Simulation summary

Q: What does an estimate of Ce³⁺'s light (PBEsol ΔSCF and a learned potential's force constants) give for Cs2NaAcH6 (space group Fm-3m) (remark: in a strongly distorted host)?
A: The estimated ΔE$_{Stokes}$(Ce³⁺) is 0.46 eV and the estimated FWHM of each of the two Ce³⁺ emission bands at 300 K is 386 meV.

Task: estimate the HSEsol result for Sr$_{12}$Mg$_2$ZrAs$_8$Te$_4$ (space group P2).
Answer: volume per atom 31.1 Å³ per atom

Q: What does r2SCAN give for WPt$_3$ (space group Cm)?
A: The E$_f$ is -0.30 eV atom⁻¹.

Task: estimate the r2SCAN result for LaCuO3 (space group R-3c).
Answer: O$_2$ release energy 1.82 eV per molecule and weight fraction released as O$_2$ in the first step 2.1 %

Q: What does r2SCAN+U give for V$_3$O$_7$ (space group Pbca)?
A: The B$_0$ is 60 GPa.

Task: estimate the r2SCAN result for the (1 1 0) HfTiSiN$_4$ surface (space group P4$_1$22).
Answer: surface energy per unit area 1.58 J m⁻²

Q: What does r2SCAN+rVV10 give for LiZn$_2$InSeS$_3$ (space group P2/m)?
A: The volume per atom is 21.8 Å³ per atom.

Task: estimate the r2SCAN result for the (1 1 1) ScRhB$_2$ surface (space group Pnma).
Answer: workfunction 3.94 eV

Q: What does r2SCAN+rVV10 give for Y2Si2O7 (space group C2/c)?
A: The calculated density is 4.28 g cm⁻³ and the E$_{coh}$ per atom is 6.93 eV atom⁻¹.
When Y2Si2O7 (β, C2/m) is measured, the density is 4.02 g/cm³ (theoretical (X-ray) density).

Task: estimate the r2SCAN+rVV10 result for RbKCuP (space group Pbcm).
Answer: calculated electronic band gap 1.33 eV

Q: What does HSE06 give for In$_2$TiO$_5$ (space group Cmcm)?
A: The calculated E$_g$^dir is 4.52 eV.

Q: What does r2SCAN+rVV10 give for the (0 0 1) Cs$_2$Cd$_3$Te$_4$ surface (space group Ibam)?
A: The E$_{vac}$ − E$_{VBM}$ is 3.08 eV.